Simulation summary

Formula; Space group; System; Theory; Remark; Result; measured
rhombohedral Al2O3; R3m; -; PET-OMAD-S (machine-learned potential); without LO-TO splitting; highest phonon wavenumber at q = 0 (without LO–TO splitting) 861 cm-1; Al2O3 (corundum, R-3c): highest zone-centre phonon 751 cm⁻¹ (ceramic, Raman backscattering)
monoclinic HgZn5S6; Pm; on the lattice of HgZn5Se6; DFT-r2SCAN; -; electron effective mass m* 0.15 m₀; -
cubic Mg3BIn; Pm-3m; -; DFT-PBE; -; D(E) averaged from about 0.2 eV below to about 0.2 eV above EF 0.420 states/eV per atom; -
rhombohedral Fe2OSe; R-3m; -; DFT-r2SCAN; -; "D(E) averaged from about 0.2 eV below to about 0.2 eV above EF 0.602 states/eV per atom; average band velocity magnitude at EF 2.376 10⁵ m/s; near-EF spin polarization -52.94 %; largest single-site spin moment (m_max) 3.415 μ_B"; -
monoclinic GeSi5N8; Pm; -1.2% biaxial strain in the (010) plane; GFN1-xTB (tight binding); -; volume 11.4 Å3/atom; -
trigonal CdZnO2; P3m1; +2% biaxial strain in the (0001) plane; PET-OMat-S (machine-learned potential); -; "total energy per atom referenced to zero strain 5.072 meV atom⁻¹; mean biaxial stress (tension positive) 2.691 GPa"; -
monoclinic MgCd2Zn2O5; C2/m; -; DFT-PBE; -; "D_calc 6.605 g/cc; mean nearest-neighbour distance 2.153 Å; unit cell dimension a 10.00 Å; b 4.552 Å; lattice parameter c 7.114 Å; ∠(a, c) of the conventional cell 134.4 degrees"; -
TiSe2; -; atomically thin sheet, on the lattice of TiS2; DFT (LDA); -; E_vac − EF 5.41 eV; -
fcc Ir; Fm-3m; -; DFT-PBE; -; compression modulus 362 GPa; bulk modulus 371 GPa (fcc, 298 K, annealed)
orthorhombic Ca3SiSe; Imma; -3% biaxial strain in the (001) plane; HSE06@PBE; -; calculated band-gap energy 0.84 eV; -
monoclinic Ti3SiSe8; C2/m; -; DFT-PBEsol; -; "unit cell dimension a 11.06 Å; b 7.130 Å; lattice parameter c 6.265 Å; D_calc 5.404 g/cc; mean nearest-neighbour distance 2.479 Å; ∠(a, c) of the conventional cell 90.96 degrees"; -
Ta4WTiC6; C2/m; +1.2% biaxial strain in the (100) plane; DFT-PBE; -; "D(E) averaged from about 0.4 eV below to about 0.4 eV above EF 0.342 states/eV per atom; total energy per atom referenced to zero strain 5.724 meV atom⁻¹; mean biaxial stress (tension positive) 7.030 GPa"; -